First-principles data

PBE predicts that Te (space group Pmc21) has a mean atomic volume of 33.3 A^3/atom. Experimentally, Te (P3221) has a volume of 33.77 Å³/atom (diffraction).

PBE+D3(BJ) gives orthorhombic AuHg₃O₂ (space group Pmma, #51) a mean atomic volume of 18.8 A^3/atom.

GFN1-xTB (tight binding) predicts that Ga5AlN6 (space group R3) (-0.5% uniaxial strain along [0001]) has a mean atomic volume of 12.8 A^3/atom.

PBE gives monoclinic K₄SiCO₆ (space group C2, #5) (at 8 GPa) a crystal density of 2.748 g/cm3, a mean nearest-neighbour distance of 1.822 Å and an average distance from the K site to its 2 nearest neighbors of 2.595 Å.